Within GGA-PBE, Ga4AlAs5 (Cm) is found to have a density of 4.761 g/cm^3, an average distance from each atom to its closest neighbor of 2.486 Å, a cell length a of 13.48 Å, a lattice constant b of 4.067 Å, a cell parameter along the c axis of 9.953 Å and a lattice angle β of the conventional cell of 119.5 °.
Within PET-OMat-S (machine-learned potential), Fe5Co4Pd (P4/mmm) (+1% biaxial strain in the (001) plane) is found to have a volume per atom of 12.0 Å³/atom.
Within GGA-PBEsol, Li2TaSbO6 (R3) is found to have an effective mass of electrons of 0.70 m_e.
Within GGA-PBE, gamma′-AlNi3 (Pm-3m) (lattice fixed to that of MnNi3) is found to have a total magnetic moment per atom of 0.14 μB per atom. In experiments on unstrained AlNi3 (Pm-3m), the saturation moment per atom is 0.0563 μB (magnetization measurement).
Within GGA-PBEsol, TiSiCSn (Pmm2) is found to have a density of 5.045 g/cm^3, an average distance from each atom to its closest neighbor of 2.133 Å, a cell length a of 3.023 Å, a lattice constant b of 3.153 Å, a cell parameter along the c axis of 7.136 Å and a mean Ti-site bond distance (CN = 2) of 2.670 Å.
Sn2S3Se (P3m1) (under 2 GPa pressure) was studied in PBE+D3(BJ), where its volume per atom equals 22.0 Å³/atom.
Be2Ta (Fd-3m) (under 12 GPa pressure) was studied in r²SCAN, where its lowest ω_opt(Γ) (< 0 if imaginary) equals 193.3 cm⁻¹.
Within HSEsol, a freestanding sheet of GeSe (in-plane strain: +1%, biaxial) is found to have an ionization energy of 4.67 eV.
Within MACE-MPA-0 (machine-learned potential), HfGeO4 (P2/c) is found to have a bulk modulus K of 162 GPa. Experimentally, HfGeO4 (I41/a) has a bulk modulus of 242 GPa (high-pressure angle-dispersive powder X-ray diffraction).
Within GGA-PBE, LiAlS2 (R3m) is found to have a density of 2.021 g/cm^3, an average distance from each atom to its closest neighbor of 2.243 Å, a cell length a of 3.788 Å, a cell parameter along the c axis of 19.45 Å and a mean Al-site bond distance (CN = 4) of 2.331 Å.
Within vdW-DF-cx, AuCuGe2 (P-3m1) (under biaxial strain of +2% in the (10-10) plane) is found to have a DOS near E_F (about ±0.2 eV) of 0.366 states/eV per atom and a mean Fermi velocity ⟨v_F⟩ of 9.814 10⁵ m/s.
K3LiCr2O8 (P-3m1) was studied in GGA-PBEsol, where its density equals 2.896 g/cm^3, its average distance from each atom to its closest neighbor equals 1.907 Å, its cell length a equals 5.660 Å, its cell parameter along the c axis equals 7.363 Å and its mean Li-site bond distance (CN = 6) equals 2.189 Å.
HfZrTi4N6 (C2/m) was studied in SevenNet-0 (machine-learned potential), where its enthalpy of formation equals -1.75 eV per atom.
Within GGA-PBEsol, Ni3GeSi2 (P21/m) (-1% biaxial strain in the (001) plane) is found to have a DOS near E_F (about ±0.4 eV) of 0.302 states/eV per atom, an energy relative to the unstrained structure of 2.077 meV per atom and a mean in-plane stress σ_∥ (positive = tensile) of -2.737 GPa.
Within GGA-PBEsol, bct Sn (I4/mmm) (started as Immm) is found to have a DOS near E_F (about ±0.2 eV) of 0.532 states/eV per atom, a mean Fermi velocity ⟨v_F⟩ of 15.35 10⁵ m/s, a modulus of rigidity (Hill average) of 13.89 GPa, an E_VRH of 38.43 GPa, a ΔE with respect to the β-tin structure of 19.76 meV per atom and a Hill-averaged Poisson ratio of 0.383. In experiments on Sn (I41/amd), the Young's modulus is 44.3 GPa (298 K) and the Poisson's ratio is 0.36. In experiments on Sn (body-centred tetragonal, I41/amd), the shear modulus is 19 GPa.
Ga3Al3AsP5 (P1) (at 0.5 GPa) was studied in GFN1-xTB (tight binding), where its volume per atom equals 21.8 Å³/atom.